First-principles data

1. beta-NaFeO2-type ZnGeN2, biaxially strained by -2.4% in the (010) plane: SevenNet-0 (machine-learned potential) average volume per atom 11.4 A^3/atom [lab value: unstrained ZnGeN2 (Pna21): volume 11.40 Å³/atom (diffraction)]
2. La3BiAl2O9 (space group P4/mmm): PBEsol (remark: doubtful) electronic DOS in a window of about ±0.4 eV centered on the Fermi energy 0.270 states/eV per atom